Computed values

Crystal & Symmetry & System & Theory & Result & lab value \\
\hline
Ba3Cu2O5S2Sc2 & #139 & -1.5% uniaxial deformation along [001] & DFT (r2SCAN) & cell length a 4.152 Å; lattice parameter c 26.84 Å; theoretical density 5.548 g/cc; nearest-neighbor distance averaged over all atoms 2.308 Å; min. Sc–1NN distance 1.975 Å; distance from Sc to its farthest first-shell neighbor 2.093 Å & unstrained Ba3Cu2O5S2Sc2 (I4/mmm): a = 4.145, c = 27.124 Å (synchrotron powder XRD) \\
Li2InI3 & P-4m2 & at 4 GPa & DFT (r2SCAN) & cell length a 4.111 Å; lattice parameter c 10.41 Å; theoretical density 4.807 g/cc; nearest-neighbor distance averaged over all atoms 2.765 Å & - \\
C5Si2Ta2Ti & #156 & biaxially strained by -1.5% in the (11-20) plane & DFT (r2SCAN) & cell length a 3.212 Å; lattice parameter c 13.42 Å; theoretical density 7.187 g/cc; nearest-neighbor distance averaged over all atoms 1.958 Å; min. Ti–1NN distance 1.972 Å; distance from Ti to its farthest first-shell neighbor 2.079 Å & - \\
In2N5Sc2Y & #166 & biaxially strained by -0.75% in the (0001) plane & DFT (r2SCAN) & cell length a 3.288 Å; lattice parameter c 39.84 Å; theoretical density 6.391 g/cc; nearest-neighbor distance averaged over all atoms 2.304 Å; min. Sc–1NN distance 2.267 Å; distance from Sc to its farthest first-shell neighbor 2.296 Å & - \\